We ran PBEsol on calcium silver fluoride (CaAg5F8) (I-4, #82) and found that its lattice constant a is 7.023 Å and its lattice constant c is 7.972 Å. When the (100) surface of Al4Si (I4/m) (12.5 Å film) is calculated with PBEsol, the surface energy is 1.14 J/m². We ran r2SCAN+SOC on a (11-20) slab of SrMg2Rh intermetallic (R3m, #160) (11.5 Å thick film) and found that its calculated band gap is 0.00 eV. When scandium nickel antimonide (ScNi2Sb) (P6_3/mmc, #194) is calculated with SevenNet-l3i5 (machine-learned potential), the formation energy is -0.61 eV per atom. When a (11-20) slab of indium bismuth telluride (InBiTe2) (R3m, #160) (13.1 Å thick film) is calculated with LDA, the calculated band gap is 0.71 eV. We ran r2SCAN on a (010) slab of ordered Cd0.2Hg0.4Zn0.4Te (R3m, #160) (6.7 Å thick film) and found that its ionization energy is 5.34 eV. We ran HSE06 on the neutral H_i defect in C2 Hf4 N3 Nb1 (I4mm, #107) (50-atom cell, chemical potentials of the pure elements) (remark: doubtful: it includes the strain energy of another functional's geometry) and found that its formation energy is 1.41 eV. When the Ge_Ti defect in titanium silicide (TiSi2) (P3_212, #153) (on 1 of 9 sublattice sites) is calculated with HSE06, the density of states within about 0.4 eV of the Fermi level is 0.306 states/eV per atom. When Ti substituting for Nb (site 2 of 2) in NbS3-I (P-1) (1 in 8) is calculated with HSE06+D3(BJ) (remark: doubtful: the cell isn't fully relaxed), the calculated widest gap near the Fermi level is 0.360 eV and the calculated gap between filled and empty levels is 0.000 eV. In the lab, undoped NbS3 (P-1) shows a band gap of 1.0 eV (photoconduction edge). When Ca2Au3Zn6 intermetallic (P-62m, #189) is calculated with PET-OMat-S (machine-learned potential), the volume is 20.1 Å³ per atom. We ran HSE06 on yttrium palladium zinc germanide (YPdZnGe2) (I-4m2, #119) and found that its density of states within about 0.4 eV of the Fermi level is 0.177 states/eV per atom. When the (0001) surface of Fe3Pt (P63/mmc) (10.6 Å film) is calculated with PBEsol, the work function is 5.03 eV. We ran HSE06 on a (11-20) slab of TiCuAl intermetallic (P-6m2, #187) (4.2 Å thick film) and found that its density of states within about 0.2 eV of the Fermi level is 0.714 states/eV per atom. When the Y_Sr defect in strontium vanadium oxide (SrV2O5) (P2_1/m, #11) (on 1 of 4 sublattice sites) is calculated with PBEsol (remark: doubtful), the net spin moment of the cell is 0.002 μB and the largest spin moment on one atom is 0.870 μB. We ran r2SCAN+rVV10 on a (10-11) slab of Nb7Mn6 intermetallic (R-3m, #166) (12.6 Å thick film) and found that its density of states within about 0.2 eV of the Fermi level is 0.867 states/eV per atom, its spin polarisation near the Fermi level is 2.13 % and its largest spin moment on one atom is 4.011 μB. When Hf1 Se1 Te1 (Pm, #6) is calculated with SevenNet-l3i5 (machine-learned potential) (remark: doubtful: it includes the strain energy of another functional's geometry), the formation energy is -1.08 eV per atom.